Simulation summary

| Compound | Symmetry | Method | ΔHf [eV atom⁻¹] | experiment |
|---|---|---|---|---|
| Sr3Y2Ge3O12 | Ia-3d | HSE06 | -2.8 | - |
| PtSiSb | No. 61 | r2SCAN | -0.5 | - |
| TiNb₂C₃ | No. 164 | r²SCAN+rVV10 | -0.8 | - |
| YAuZn4 | P-6m2 | r2SCAN | -0.4 | - |
| BiSb₂Te₃ | No. 164 | r²SCAN+D4 | -0.2 | - |
| GaTaO₄ | No. 30 | HSE06 | -2.5 | - |
| CdInAsS | No. 31 | r2SCAN | -0.6 | - |
| CaMgF₄ | No. 36 | r²SCAN+rVV10 | -4.0 | - |
| Ga₂BiSb | No. 122 | PBEsol | 0.0 | - |
| Y₃ThMn₄Si₄ | No. 99 | r2SCAN | -0.6 | - |
| Cd₂InBi₅ | No. 8 | r²SCAN+rVV10 | 0.1 | - |
| CdIn2S4 | Fd-3m | r²SCAN+rVV10 | -0.8 | - |
| CsMgScS₃ | No. 63 | r2SCAN | -1.9 | - |
| Rb₂AgLuF₆ | No. 14 | HSE06 | -3.1 | - |
| Sc₂FeC₂ | No. 12 | r2SCAN | -0.5 | - |
| LuRhO₃ perovskite | - | r2SCAN | -2.4 | formation enthalpy = -1180 kJ/mol (at 298 K, by a solid-electrolyte electrochemical cell) |
| kappa-Co₃AlC | - | r2SCAN | -0.1 | - |
| HfNb₂C₂ | No. 166 | r2SCAN | -0.8 | - |
| SrAl₂O₄ | No. 14 | r2SCAN | -3.3 | SrAl2O4 (P21): formation enthalpy = -2340.5 kJ/mol, or -3.4654 eV/atom (298 K) |
| InGeTe₃ | No. 162 | HSE06 | -0.3 | - |
| Pd₃Te₄ | No. 166 | optB86b-vdW | -0.3 | - |
| CsDyZnTe₃ | No. 63 | r2SCAN | -1.3 | - |
| Hf2CuAl3 | R-3m | r2SCAN | -0.5 | - |
| Sr₃Lu₄O₉ | No. 155 | r2SCAN | -3.5 | - |